First-principles data

formula; space group; functional; remark; result; measured
NiAu2(NH3)2(CN)4; C2/c; r²SCAN+rVV10; -; "pressure coefficient of the band gap dE_g/dP -446 meV/GPa; calculated derivative of the band gap with respect to ln V 7.21 eV; calculated direct band gap deformation potential ∂Eg,dir/∂ln V 7.21 eV; volume scaling exponent of the magnetic moment 0.00; K 16.2 GPa"; -
cubic Ba₂GaNbO₆; Fm3̄m, #225; r²SCAN; -; "pressure coefficient of the band gap dE_g/dP 16.6 meV/GPa; calculated derivative of the band gap with respect to ln V -2.80 eV; calculated direct band gap deformation potential ∂Eg,dir/∂ln V -2.66 eV; K 169 GPa"; -
monoclinic C₆H₁₄Cl₂MnN₂O₄; P2₁, #4; r²SCAN+rVV10; -; "pressure coefficient of the band gap dE_g/dP -56.2 meV/GPa; calculated derivative of the band gap with respect to ln V 0.93 eV; calculated direct band gap deformation potential ∂Eg,dir/∂ln V 0.94 eV; volume scaling exponent of the magnetic moment 0.01; K 16.5 GPa"; -
rhombohedral H₂Si₂O₃; R3̄, #148; r²SCAN+rVV10; -; "pressure coefficient of the band gap dE_g/dP -84.7 meV/GPa; calculated derivative of the band gap with respect to ln V 1.14 eV; calculated direct band gap deformation potential ∂Eg,dir/∂ln V 0.67 eV; K 13.5 GPa"; -
C24H34N2O2Si2; P-1; r²SCAN+rVV10; -; "pressure coefficient of the band gap dE_g/dP -71.7 meV/GPa; calculated derivative of the band gap with respect to ln V 0.79 eV; calculated direct band gap deformation potential ∂Eg,dir/∂ln V 0.79 eV; K 11.0 GPa"; -
triclinic Sr₃Ge₂B₆O₁₆; P1̄, #2; r²SCAN; -; "pressure coefficient of the band gap dE_g/dP 55.5 meV/GPa; calculated derivative of the band gap with respect to ln V -4.96 eV; calculated direct band gap deformation potential ∂Eg,dir/∂ln V -5.01 eV; K 89.3 GPa"; -
orthorhombic CsCu₂I₃; Cmcm, #63; r²SCAN+rVV10; -; "pressure coefficient of the band gap dE_g/dP 57.7 meV/GPa; calculated derivative of the band gap with respect to ln V -1.00 eV; calculated direct band gap deformation potential ∂Eg,dir/∂ln V -1.00 eV; K 17.3 GPa"; -
Sc(BF4)3; P63/m; r²SCAN; -; "pressure coefficient of the band gap dE_g/dP 83.3 meV/GPa; calculated derivative of the band gap with respect to ln V -1.82 eV; calculated direct band gap deformation potential ∂Eg,dir/∂ln V -1.78 eV; K 21.9 GPa"; -
orthorhombic La₃AlS₆; Cmc2₁, #36; r²SCAN+rVV10; -; "pressure coefficient of the band gap dE_g/dP -25.2 meV/GPa; calculated derivative of the band gap with respect to ln V 1.61 eV; calculated direct band gap deformation potential ∂Eg,dir/∂ln V 1.61 eV; K 63.9 GPa"; -
monoclinic BaSn₂O₃; C2/c, #15; r²SCAN; -; "pressure coefficient of the band gap dE_g/dP -34.7 meV/GPa; calculated derivative of the band gap with respect to ln V 1.47 eV; calculated direct band gap deformation potential ∂Eg,dir/∂ln V 1.68 eV; K 42.4 GPa"; -
Sr3NiNb2O9; P-3m1; r²SCAN+U; -; "pressure coefficient of the band gap dE_g/dP -26.7 meV/GPa; calculated derivative of the band gap with respect to ln V 4.25 eV; calculated direct band gap deformation potential ∂Eg,dir/∂ln V 4.31 eV; volume scaling exponent of the magnetic moment -0.07; K 159 GPa"; -
Sr2MnO4; I4/mmm; r²SCAN+U; -; "pressure coefficient of the band gap dE_g/dP 32.6 meV/GPa; calculated derivative of the band gap with respect to ln V -4.49 eV; calculated direct band gap deformation potential ∂Eg,dir/∂ln V -4.49 eV; volume scaling exponent of the magnetic moment 0.42; K 138 GPa"; bulk modulus 129 GPa (layered perovskite, quoted from earlier high-pressure experiment)
Pr2O2Se; P-3m1; r²SCAN; 4f levels left out; "pressure coefficient of the band gap dE_g/dP 16.5 meV/GPa; calculated derivative of the band gap with respect to ln V -1.73 eV; calculated direct band gap deformation potential ∂Eg,dir/∂ln V -3.32 eV; K 105 GPa"; -
hexagonal Mg₃BN₃; P6₃/m, #176; r²SCAN; -; "pressure coefficient of the band gap dE_g/dP 35.5 meV/GPa; calculated derivative of the band gap with respect to ln V -4.98 eV; calculated direct band gap deformation potential ∂Eg,dir/∂ln V -4.63 eV; K 140 GPa"; -
Sr2Pb2CuFeO6; Pnc2; r²SCAN+U; -; "pressure coefficient of the band gap dE_g/dP -59.5 meV/GPa; calculated derivative of the band gap with respect to ln V 4.93 eV; volume scaling exponent of the magnetic moment 0.14; K 82.9 GPa"; -
tetragonal InAlF₄; I4/mcm, #140; r²SCAN; -; "pressure coefficient of the band gap dE_g/dP -17.7 meV/GPa; calculated derivative of the band gap with respect to ln V 0.97 eV; calculated direct band gap deformation potential ∂Eg,dir/∂ln V 1.56 eV; K 55.0 GPa"; -
Sr4BiNTe; I4mm; r²SCAN+rVV10; -; "pressure coefficient of the band gap dE_g/dP -53.1 meV/GPa; calculated derivative of the band gap with respect to ln V 2.22 eV; calculated direct band gap deformation potential ∂Eg,dir/∂ln V 2.72 eV; K 41.8 GPa"; -
orthorhombic V₃OF₇; C222₁, #20; r²SCAN+U; -; "pressure coefficient of the band gap dE_g/dP -10.2 meV/GPa; calculated derivative of the band gap with respect to ln V 0.88 eV; calculated direct band gap deformation potential ∂Eg,dir/∂ln V 0.83 eV; volume scaling exponent of the magnetic moment 0.13; K 86.3 GPa"; -
trigonal LiCdGaF₆; P3̄1c, #163; r²SCAN; -; "pressure coefficient of the band gap dE_g/dP 32.9 meV/GPa; calculated derivative of the band gap with respect to ln V -2.63 eV; calculated direct band gap deformation potential ∂Eg,dir/∂ln V -2.57 eV; K 80.1 GPa"; -
hexagonal Cs₃As; P6₃cm, #185; r²SCAN+rVV10; -; "pressure coefficient of the band gap dE_g/dP 218 meV/GPa; calculated derivative of the band gap with respect to ln V -2.45 eV; calculated direct band gap deformation potential ∂Eg,dir/∂ln V -2.30 eV; K 11.2 GPa"; -
monoclinic Sr₃LaCo₂O₈; Cm, #8; r²SCAN+U; -; "pressure coefficient of the band gap dE_g/dP -0.9 meV/GPa; calculated derivative of the band gap with respect to ln V 0.12 eV; calculated direct band gap deformation potential ∂Eg,dir/∂ln V 0.15 eV; volume scaling exponent of the magnetic moment 0.30; K 140 GPa"; -
K2Ga2O(BO3)2; P321; r²SCAN; -; "pressure coefficient of the band gap dE_g/dP 62.0 meV/GPa; calculated derivative of the band gap with respect to ln V -3.39 eV; calculated direct band gap deformation potential ∂Eg,dir/∂ln V -3.42 eV; K 54.7 GPa"; -
orthorhombic Li₄TaN₃; Ibca, #73; r²SCAN; -; "pressure coefficient of the band gap dE_g/dP 4.7 meV/GPa; calculated derivative of the band gap with respect to ln V -0.42 eV; calculated direct band gap deformation potential ∂Eg,dir/∂ln V -0.28 eV; K 89.4 GPa"; -
orthorhombic Pb₃O₄; Pbam, #55; r²SCAN; -; "pressure coefficient of the band gap dE_g/dP -41.8 meV/GPa; calculated derivative of the band gap with respect to ln V 1.62 eV; calculated direct band gap deformation potential ∂Eg,dir/∂ln V -1.65 eV; K 38.7 GPa"; -